Simulation summary

NbV (space group Pmm2, no. 25)
functional: GGA-PBEsol
bulk elastic modulus: 184 GPa
lab value: NbV (alloy, Im-3m): bulk modulus 153.8 GPa (from elastic constants measured by in-situ neutron diffraction)

Au₂MgSiTe₄ (space group I4̄2m, no. 121)
functional: GGA-PBEsol
calculated energy gap: 0.0 eV

Ru₂CaS₅O (space group Cm, no. 8), [100] axis strained uniaxially by -2%
functional: CHGNet 0.3.0 (machine-learned potential)
volume per atom: 17 Å^3/atom

WTiAg₂O₆ (space group R3, no. 146)
functional: r²SCAN
m_e*: 1.79 m_e

full-Heusler SnCo₂Ti
functional: DFT-LDA
magnetic moment per atom: 0.4 μB/atom
lab value: saturation moment per atom 0.49 μB (full Heusler)

Ga₂SrAsPO₇ (space group R3, no. 146), lattice fixed to that of CaGa₂AsPO₇
functional: HSE
calculated minimum direct energy gap: 5.143 eV

Ga₃N₂P (space group Cmc2₁, no. 36)
functional: rVV10
calculated minimum direct energy gap: 1.743 eV

ZrB2C (space group R-3m)
functional: HSE
average DOS within approximately ±0.4 eV of the Fermi level: 0.251 states/eV per atom

HgPb₂S₃ (space group Immm, no. 71)
functional: MACE-MPA-0 (machine-learned potential)
remark: without LO-TO splitting
ω_max(Γ): 215 1/cm

CdLiPS₄ (space group I4̄, no. 82)
functional: GW (G₀W₀@HSE06)
calculated energy gap: 4.9 eV

Bi₂Cd₂RbCs (space group P4mm, no. 99), lattice fixed to that of CsRbMg₂Bi₂
functional: GGA-PBEsol
bulk elastic modulus: 18 GPa

GeHBr₃ (space group P6₃, no. 173)
functional: GLLB-SC
calculated minimum direct energy gap: 5.656 eV